Simulation summary

[LAK] ScVO4 (space group P2/c, monoclinic), under an applied pressure of 3 GPa: computed VBM–CBM gap = 2.3 eV; vs experiment: ScVO4 (I41/amd) at ambient pressure: optical gap 3.49 eV (77 K, lowest band of the luminescence excitation spectrum)
[PET-OMAD-S (machine-learned potential)] Y4PSb3 (space group Cmmm) (remark: without LO-TO splitting): highest phonon wavenumber at q = 0 (without LO–TO splitting) = 234 1/cm